DFT results

Compound, Symmetry, System, observed, Method, Remark, Result
Ir2Sn3, C2/c, "(010) surface, 12.0 Å film", -, HSE06, -, calculated band-gap energy 0.00 eV
Ta3W3C2N4, P3m1, "P substituting for N (site 3 of 4), 1 in 16", -, HSE12s, -, density of states within about 0.4 eV of the Fermi energy 0.134 states/eV per atom
orthorhombic GeS2, Fdd2, -, volume = 24.82 Å³/atom (diffraction), HSE06, doubtful: it relaxed to a cell whose proportions differ from the given one's by over 8%, cell volume per atom 28.9 Å³/atom
(100) tetragonal ScCaSb surface, I4/mmm, 6.7 Å thick film, -, PBEsol, -, work function φ 3.32 eV
(10-10) rhombohedral Al2Mo3Ti3 surface, R32, 4.1 Å thick film, -, r2SCAN+SOC, -, density of states within about 0.2 eV of the Fermi energy 0.890 states/eV per atom
rhombohedral Au2Co3Ta2, R-3m, "neutral Co_i defect, pure-element reservoirs, 28-atom supercell", -, PET-OMat-S (machine-learned potential), -, formation enthalpy 0.28 eV
tetragonal CuIr3Hf4, I4/mmm, "Ni_Ir defect (8-fold site), 1 out of 12", -, PBEsol, -, substitution energy 1.10 eV
SrRuGe3, I4mm, "(100) surface, 11.1 Å film", -, vdW-DF-cx, -, work function φ 3.56 eV
orthorhombic InBi3Se6, Cmc21, "Cd_In defect, 1 out of 4", -, PBEsol, -, substitution energy 0.91 eV
monoclinic CdLi2SiTeSe3, Cm, -, -, r²SCAN, -, directionally averaged hole effective mass (harmonic mean) 1.012 m0; Voigt–Reuss–Hill shear modulus 15.76 GPa; E_VRH 41.25 GPa; energy relative to the composition-weighted average of Li2CdSiSe4 and Li2CdSiTe4 in their I-42m forms 7.772 meV atom⁻¹; Poisson's ratio (Voigt–Reuss–Hill average) 0.309; vL (polycrystal) 3.667 km/s
Y5Cu4Al, P4/mmm, "(110) surface, 4.9 Å film", -, r²SCAN, -, surface formation energy 1.16 J/m2
tetragonal PtSrAs, I41md, "K_Sr defect, 1 out of 10", -, r²SCAN, -, substitution energy 2.14 eV